| compound | space group | case | functional | remark | result | expt. |
|---|---|---|---|---|---|---|
| CoPd | Cmmm, #65 | uniaxial strain ∥ [001]: -1% | PBEsol | - | mean atomic volume 12.6 Å^3/atom | - |
| ordered CdS₀.₅Se₀.₅ | P4/nmm, #129 | 1.5 GPa | rVV10 | - | wavenumber of the lowest-lying optical phonon at the Brillouin zone centre (negative if imaginary) 39.97 cm⁻¹ | - |
| RuRhAl₂ | P4/mmm, #123 | - | PBEsol | - | wavenumber of the lowest-lying optical phonon at the Brillouin zone centre (negative if imaginary) 153.0 cm⁻¹ | - |
| B2 CuPd | Pm-3m, #221 | +2% (001) biaxial strain | r2SCAN | - | theoretical band-gap energy 0.00 eV | unstrained CuPd (Pm-3m): band gap = 0 eV (metallic, no gap) |
| Hf₃Ru₂ | P6₃/m, #176 | - | RPBE | doubtful | density of states N(E) averaged over approximately EF ± 0.2 eV 0.765 states/eV per atom | - |
| CdBi₂S₄ | - | isolated sheet | r2SCAN | - | IP 6.41 eV | - |
| WZ AlAs | - | - | PBEsol | - | formation energy from the elements -0.43 eV atom⁻¹ | AlAs (F-43m): formation enthalpy = -116.32 kJ/mol (298.15 K) |
| ZnSnH₆ | R-3m, #166 | 20 GPa | PBEsol | - | unit cell dimension a 3.261 angstrom; unit-cell parameter c 17.33 angstrom; mass per unit volume 5.936 g cm⁻³; mean nearest-neighbor separation 1.802 angstrom; average Sn-site bond length (14 nearest neighbors) 2.265 angstrom | - |
| ordered W₀.₅Mo₀.₅N | P3m1, #156 | - | PBE | - | density of states N(E) averaged over approximately EF ± 0.2 eV 0.655 states/eV per atom | - |
| Hf₂GeSiO₈ | I-4, #82 | +1.6% (001) biaxial strain | PBEsol | - | theoretical band-gap energy 4.34 eV | - |
| RuFe₂Pt | P4/mmm, #123 | +0.5% (001) biaxial strain | optB88-vdW | - | density of states N(E) averaged over approximately EF ± 0.4 eV 1.064 states/eV per atom; maximum local spin moment 2.477 Bohr magnetons | - |
| InAl₅N₆ | P3m1, #156 | -0.8% (0001) biaxial strain | HSE06@PBE | - | theoretical direct gap Eg,dir 2.700 eV | - |
| NaLaZr₂O₆ | P4/mmm, #123 | - | PBE | doubtful | electron effective mass m* 0.80 m_0 | - |
| BaLa3As3S | P-6m2 | - | PBE | - | unit cell dimension a 5.221 angstrom; unit-cell parameter c 11.96 angstrom; mass per unit volume 4.769 g cm⁻³; mean nearest-neighbor separation 2.984 angstrom | - |
| SbGa₂P₂As | Imm2, #44 | - | PBEsol | - | formation energy from the elements 0.01 eV atom⁻¹ | - |
| Ta₄VN₅ | P-6m2, #187 | - | PBE | doubtful: it includes the strain energy of another functional's geometry | formation energy from the elements -1.13 eV atom⁻¹ | - |
| Ti3HfCP3 | R3m | -4.5% uniaxial strain along [0001] | PBE | - | mean atomic volume 14.5 Å^3/atom | - |
| 4H-Ag | P6₃/mmc, #194 | - | SevenNet-l3i5 (machine-learned potential) | - | modulus of rigidity (Hill average) 21.86 GPa; polycrystalline Young's modulus (Hill) 60.80 GPa; elastic tensor component C11 124.5 GPa; elastic tensor component C12 81.83 GPa; elastic tensor component C13 72.83 GPa; elastic tensor component C33 131.2 GPa | Ag (Fm-3m): shear modulus = 27 GPa; Ag (fcc, Fm-3m): Young's modulus = 82.7 GPa |
| LiSrLaZr3O9 | P3m1 | - | SevenNet-0 (machine-learned potential) | - | wavenumber of the lowest-lying optical phonon at the Brillouin zone centre (negative if imaginary) -168.2 cm⁻¹ | - |
| HfZrO4 | Pc | -1% biaxial strain in the (001) plane | HSE06 | - | theoretical band-gap energy 5.75 eV | - |
| 1T-TaS2 | P-3m1 | - | vdW-DF-C09 | - | density of states N(E) averaged over approximately EF ± 0.2 eV 0.480 states/eV per atom; Fermi velocity averaged over the Fermi surface 5.461 10⁵ m/s | - |
| FeB₂ | P6/mmm, #191 | uniaxial strain ∥ [0001]: -2.4% | PBEsol | - | unit cell dimension a 3.056 angstrom; unit-cell parameter c 2.593 angstrom; mass per unit volume 6.136 g cm⁻³; mean nearest-neighbor separation 1.906 angstrom; smallest first-neighbour distance of boron 1.764 angstrom; maximum first-shell B–neighbour separation r_max 1.764 angstrom | unstrained FeB2 (P6/mmm): a = 3.045, c = 3.035 Å (diffraction) |
| MgVAsO₆ | Cm, #8 | 3 GPa | GLLB-SC | - | hole eff. mass (directional harmonic avg.) 2.378 m_0 | - |
| Nb2VN3 | Immm | at 3 GPa | PET-OMat-S (machine-learned potential) | - | mean atomic volume 10.3 Å^3/atom | - |
| low-temperature CrI₃ | - | - | rVV10 | - | maximum local spin moment 2.927 Bohr magnetons | ordered moment = 3 μB (for Cr, 4 K, neutron powder diffraction) |
| NaCl-type CdS | - | - | PBE0 | - | theoretical band-gap energy 1.60 eV | CdS (phase not stated): band gap = 2.4 eV (direct, bulk) |
| Ca₂VN₃ | C2/c, #15 | - | PBEsol | - | mean atomic volume 13.7 Å^3/atom | volume = 14.09 Å³/atom (293 K, diffraction) |
| B1 CsF | - | +1.5% (001) biaxial strain | rev-vdW-DF2 | - | theoretical direct gap Eg,dir 5.383 eV | - |
| NbCo | P-6m2 | - | PBEsol | - | mean atomic volume 13.9 Å^3/atom | - |
| anatase TiO₂ | I4₁/amd, #141 | uniaxial strain ∥ [001]: -2.4% | rev-vdW-DF2 | - | strain energy 2.543 meV/atom; uniaxial stress (tension positive) -2.985 GPa | - |
| MgMnO₃ ilmenite | - | - | PBE | - | electron effective mass m* 4.62 m_0 | - |
| PbCdSeTe | R3m | +1.6% uniaxial strain along [0001], other dimensions held | AM05 | - | strain energy 1.528 meV/atom; uniaxial stress (tension positive) 1.136 GPa | - |